First-principles data

compound, space group, theory, result, measured
TaRh4Al5, "P4/mmm, tetragonal", LDA, D(E) averaged from about 0.2 eV below to about 0.2 eV above E_F 0.299 states/eV per atom, -
CsCl-type CoAl, -, PBEsol, bulk elastic modulus 194 GPa, bulk modulus 162 GPa